DFT results

| Formula | Space group | System | Method | Remark | Cell volume per atom [Å^3/atom] | observed |
|---|---|---|---|---|---|---|
| Al4AgCo3 | P4/mmm | - | DFT (PBEsol) | - | 12.4 | - |
| Cu3SbS4 | P-43m | (110) biaxial strain, ε = -1% | DFT (r2SCAN) | - | 21.2 | unstrained Cu3SbS4 (I-42m): volume = 19.49 Å³/atom (diffraction) |
| Pd4TiMg | Cmmm | - | HSE12 | - | 15.3 | - |
| Ru6Cd5P | Immm | at 20 GPa | hybrid DFT (HSE06) | - | 14.4 | - |
| AgTiGe2 | P4/nmm | - | BEEF-vdW | - | 17.1 | - |
| TaLu2AlO7 | Cmcm | - | MACE-MPA-0 (machine-learned potential) | - | 12.3 | - |
| C2H2N4O12 | P21/c | (010) biaxial strain, ε = +1.2% | rVV10 | - | 11.4 | unstrained C2H2N4O12 (P21/c): volume = 11.43 Å³/atom (173 K, diffraction) |
| honeycomb layered Na3SbCo2O6 | - | parallel magnetic moments | DFT (PBEsol) | - | 10.9 | - |
| C8H12Se4 | P-1 | - | vdW-DF3-opt2 | - | 11.8 | - |
| C8H18N2O4 | C2/m | - | r2SCAN+D3(BJ) | - | 8.0 | volume = 8.38 Å³/atom (298 K, diffraction) |
| CuZrF6 | P-1 | - | DFT (PBEsol) | - | 15.1 | - |
| Mo4RhPt | F-43m | - | DFT (PBEsol) | - | 15.4 | - |
| Hg3BeS2Te2 | R3m | - | SG4 | - | 26.6 | - |
| ScMnH5 | C2/c | - | hybrid DFT (HSE06) | doubtful | 7.1 | - |
| PtMn3 | Pm-3n | - | DFT (PBEsol) | not the ground state | 11.8 | PtMn3 (Pm-3m): volume = 14.08 Å³/atom (diffraction) |
| NbTi2KO6 | C2/m | - | DFT (r2SCAN) | - | 12.9 | - |
| C2H12Ga2N2 | P21/c | at a pressure of 2 GPa | PET-OMat-S+D3(BJ) (machine-learned potential) | - | 8.3 | - |
| Pd6SbTe2 | I4mm | - | PET-MAD-S 1.6 (machine-learned potential) | - | 19.2 | - |
| ordered Ba1.5Ca0.5Ag2SeTeF2 | I4mm | (001) biaxial strain, ε = +1.6% | SevenNet-l3i5 (machine-learned potential) | - | 23.8 | - |
| Al2Zn5 | I4/mmm | at a pressure of 2.5 GPa | SevenNet-l3i5 (machine-learned potential) | - | 15.5 | - |
| ReSTe | Cm | - | rVV10 | - | 22.3 | ReSTe (F-43m): volume = 21.11 Å³/atom (296 K, diffraction) |
| CSe2 | Pa-3 | - | r2SCAN+rVV10 | - | 17.2 | - |
| CaBaSb | P4/nmm | - | DFT (r2SCAN) | - | 37.3 | - |
| ordered AlP0.8As0.2 | R-3m | - | TM | - | 16.1 | - |
| Nb2Ta2SiP7 | P1 | - | DFT (r2SCAN) | - | 16.1 | - |
| VCo | Pm-3m | uniaxial strain ε = -1% along [110] | DFT (PBEsol) | - | 11.6 | - |
| YAsO4 | P21/c | - | SevenNet-l3i5 (machine-learned potential) | - | 11.4 | YAsO4 (I41/amd): volume = 12.40 Å³/atom (diffraction) |
| SnInCu | F-43m | uniaxial strain ε = +2% along [100] | DFT (r2SCAN) | - | 21.5 | - |
| Ir3Fe | Pm-3m | - | hybrid DFT (HSE06) | - | 13.9 | - |
| NaCl-type SnSe | - | - | DFT (LDA) | - | 25.5 | volume = 27.27 Å³/atom (diffraction) |
| Hg2Cu2Ca3P4 | P-3m1 | - | r2SCAN0 | - | 20.2 | - |
| MgTi3 | Pm-3m | - | DFT (r2SCAN) | - | 18.0 | - |